Calculated properties

crystal & symmetry & system & experiment & theory & E$_{f}$ [eV atom⁻¹] \\
\hline
ZnIn2O4 & Imma & - & - & DFT (r2SCAN) & -1.7 \\
tetragonal praseodymium iron boride PrFe$_{2}$B$_{2}$ & I4/mmm, tetragonal & - & - & r2SCAN+rVV10 & -0.2 \\
WMn3B4 & Pm & - & - & DFT (r2SCAN) & -0.4 \\
tetragonal intermetallic TiAl$_{2}$ & I4$_{1}$/amd, tetragonal & - & - & DFT (r2SCAN) & -0.5 \\
monoclinic nickel vanadium sulfide NiV$_{2}$S$_{4}$ & C2/m, monoclinic & - & - & DFT (r2SCAN) & -1.0 \\
α-manganese dioxide & - & - & MnO2 (phase not stated): formation enthalpy -124.5 kcal/mol, or -1.8 eV/atom (298 K, crystalline) & r2SCAN+U & -1.8 \\
orthorhombic strontium tin oxide Sr$_{4}$Sn$_{3}$O$_{10}$ & Cmce, orthorhombic & - & - & r2SCANh & -2.4 \\
orthorhombic thulium manganese silicide TmMn$_{4}$Si$_{2}$ & Cmmm, orthorhombic & - & - & DFT (r2SCAN) & -0.4 \\
tetragonal silver magnesium aluminum telluride AgMg$_{2}$AlTe$_{4}$ & I$\bar{4}$2m, tetragonal & - & - & r2SCAN+rVV10 & -0.7 \\
Li2La2Co15 & R-3m & - & - & DFT (r2SCAN) & 0.0 \\
trigonal Ga$_{2}$SiS & P$\bar{3}$m1, trigonal & - & - & r2SCAN+rVV10 & -0.2 \\
orthorhombic strontium rhodium platinum boride Sr$_{2}$Rh$_{4}$PtB$_{4}$ & Fmmm, orthorhombic & - & - & DFT (r2SCAN) & -0.7 \\
tetragonal intermetallic Ti$_{2}$VPd & P4/mmm, tetragonal & - & - & DFT (r2SCAN) & -0.3 \\
orthorhombic magnesium chloride diammoniate & Imma, orthorhombic & - & Mg(NH3)2Cl2 (Cmmm): formation enthalpy -895.3 kJ/mol (single crystal) & r2SCAN+rVV10 & -1.0 \\
triclinic Mn$_{3}$Sb$_{5}$O$_{9}$I$_{3}$ & P$\bar{1}$, triclinic & - & - & r2SCAN+U+rVV10 & -1.5 \\
α-cristobalite germanium oxide & - & - & GeO2 (P3121): formation enthalpy -550 kJ/mol (298 K, thermochemical tables) & DFT (r2SCAN) & -1.7 \\
Sc6Ga2O & Fm-3m & - & - & DFT (r2SCAN) & -1.0 \\
monoclinic potassium gadolinium copper oxide KGdCuO$_{3}$ & C2/m, monoclinic & - & - & r2SCAN+U+rVV10 & -2.3 \\
orthorhombic zirconium titanium nitride ZrTi$_{2}$N$_{3}$ & Immm, orthorhombic & - & - & DFT (r2SCAN) & -1.9 \\
Ta2Cr2C3 & R-3m & no spin & - & DFT (r2SCAN) & -0.3 \\
rhombohedral intermetallic YFe$_{2}$Al & R$\bar{3}$m, rhombohedral & - & - & DFT (r2SCAN) & -0.2 \\
Y3Cu9Al2 & Immm & - & - & DFT (r2SCAN) & -0.3 \\
monoclinic RbCO$_{2}$F & P2$_{1}$/m, monoclinic & - & - & DFT (r2SCAN) & -2.0 \\
hexagonal lutetium cobalt boride LuCo$_{3}$B$_{2}$ & P6/mmm, hexagonal & - & - & DFT (r2SCAN) & -0.4 \\
orthorhombic lithium calcium arsenide LiCaAs & Pnma, orthorhombic & - & - & r2SCAN+rVV10 & -1.2 \\
hexagonal zirconium iridium hydride Zr$_{5}$Ir$_{3}$H & P6$_{3}$/mcm, hexagonal & - & - & DFT (r2SCAN) & -0.8 \\
cubic intermetallic Y$_{2}$PdSn & Fm$\bar{3}$m, cubic & - & - & r2SCAN+rVV10 & -0.8 \\
monoclinic zirconium tin oxide ZrSnO$_{4}$ & P2/c, monoclinic & - & - & DFT (r2SCAN) & -2.8 \\
orthorhombic iron cobalt silicide FeCoSi & Pnma, orthorhombic & - & - & DFT (r2SCAN) & -0.3 \\
AgFeF5 & C2/c & - & - & DFT (r2SCAN) & -2.1 \\
CrB-type scandium monosilicide & - & - & - & DFT (r2SCAN) & -0.9 \\
trigonal Al$_{2}$Mg$_{2}$Se$_{4}$S & P$\bar{3}$m1, trigonal & - & - & DFT (r2SCAN) & -1.2 \\